DFT results

Formula	Space group	System	Method	Remark	Result	lab value
Co2Pt3Ni3	Cm	-	r²SCAN	-	volume 12.7 Å³/atom	-
Zr3Ir	Pm-3n	with the lattice vectors of Nb3Ir	GGA-PBEsol	-	bulk modulus 258 GPa	-
Ce2O2Cl5	Cmmm	-	GAM	-	density of states within about 0.2 eV of the Fermi level 0.749 states/eV per atom	-
SnPb3SSe3	I4mm	-	MACE-MPA-0 (machine-learned potential)	-	volume 29.2 Å³/atom	-
InAlS3	Pm-3m	-	MS-PBEl	-	energy of formation -0.11 eV/atom	-
Zr4CrN5	R-3m	-	MACE-MPA-0 (machine-learned potential)	-	volume 11.5 Å³/atom	-
CsMg2Cd2As3	Pmmm	-	vdW-DF	doubtful: it includes the strain energy of another functional's geometry	energy of formation -0.55 eV/atom	-
thortveitite-type Mn2V2O7	-	-	GGA-PBEsol	doubtful: it relaxed to a cell whose proportions differ from the given one's by over 8%	volume 12.0 Å³/atom	volume 12.85 Å³/atom (diffraction)
K2MoF6	P-3m1	-	HSE12s	doubtful: the cells may be in different spin or electronic states, so their differences needn't come from the stated change	largest spin moment on one atom 1.756 μB	-
LaF3	P6_3/m	-	HSE06+BSE	doubtful	binding energy of the lowest direct exciton 2.450 eV; energy of the lowest bright exciton 7.596 eV; refractive index at 589 nm with excitons 1.554	LaF3 (P-3c1): refractive index 1.6 (single crystal, at 550 nm, birefringent)
Ba2HgSbBi	Cmc21	+1.5% biaxial strain in the (001) plane	HSE12	-	calculated smallest direct gap 0.381 eV	-
Ti3S4Se2	P3m1	-	HSE06+D3(BJ)	doubtful: it includes the strain energy of another functional's geometry	energy of formation -1.28 eV/atom	-
CsHF2	P6_3/mmc	-	Hartree-Fock	-	elastic constant C33 23.72 GPa; elastic constant C44 0.92 GPa; Poisson's ratio (Hill average) 0.413	-
Mn6CN2	P-31m	at 15 GPa	HSE	-	net moment 2.12 μB/atom	-
GaB4As3PSb	P1	(100) plane strained biaxially by +2%	SevenNet-l3i5+D3(BJ) (machine-learned potential)	-	volume 15.5 Å³/atom	-
Mg2CuGaSe4	C2	-	HSE	-	volume 24.2 Å³/atom	-
TiWCo9Cu	R3m	-	SevenNet-0 (machine-learned potential)	-	energy of formation -0.03 eV/atom	-
HgPb3S3Se	Pmmm	-	HSE	-	calculated band gap 0.00 eV	-
Gd3SbO3	C2/m	at 10 GPa	GGA-PBEsol	not the ground state	lattice constant a 12.69 Å; lattice constant b 3.838 Å; lattice constant c 11.33 Å; density 8.866 g/cm³; mean distance to the nearest neighbour 2.309 Å; shortest distance from Gd to its first shell of neighbours 2.150 Å	Gd3SbO3 (C2/m): a = 13.272, b = 3.897, c = 11.878 Å (293 K, X-ray diffraction, on the paper's own axes)
Ta5Sb	P-62m	-	SevenNet-l3i5 (machine-learned potential)	without LO-TO splitting	top optical phonon 165 cm-1	-
ThSi2-type YSi2	-	-	N12	-	density of states within about 0.2 eV of the Fermi level 0.434 states/eV per atom	-
Ru2CuAl6	C2/c	-1% uniaxial strain along [010]	HSE	-	volume 16.4 Å³/atom	-
ordered Rb2Na0.5Li0.5BP2	Cm	with the lattice vectors of K4NaLiB2P4	r²SCAN	-	calculated band gap 2.07 eV	-
SrMg2SnGe	I4mm	-	r²SCAN	doubtful: the average over energy may be far from the value at the Fermi level itself, and can even change the other way	density of states within about 0.4 eV of the Fermi level 0.306 states/eV per atom	-
MgScAl6	P4/mmm	(001) plane strained biaxially by +0.5%	GGA-PBEsol	-	volume 17.3 Å³/atom	-
C2H6Hg	P21/c	-	rVV10	-	energy of formation -0.05 eV/atom	-
TiOsFeAl	F-43m	ε_biax = +3.6% in the (001) plane, all other strains zero	LDA	-	density of states within about 0.2 eV of the Fermi level 0.884 states/eV per atom; mean Fermi velocity 2.540 10⁵ m/s; spin polarisation near the Fermi level -51.86 %; largest spin moment on one atom 0.842 μB; magnetocrystalline anisotropy (positive for an easy axis) -0.130 meV/atom; magnetocrystalline anisotropy per volume (positive for an easy axis) -1.528 MJ/m³	-
TiSn3S6Te2	P3m1	-	HSE06+D3(BJ)	-	calculated band gap 0.00 eV	-
RbNaGeF6	P312	-	PBE0	-	calculated smallest direct gap 9.210 eV	-
K5AgAs2	R-3m	with the lattice vectors of Rb5AgAs2	r²SCAN	-	bulk modulus 11 GPa	-
AgC4P3	Ima2	-	r²SCAN+D3(BJ)	-	lattice constant a 8.252 Å; lattice constant b 11.44 Å; lattice constant c 6.763 Å; density 2.588 g/cm³; mean distance to the nearest neighbour 1.590 Å	-
Mg5HgS4Te2	P3m1	-	MS0	-	energy of formation -1.10 eV/atom	-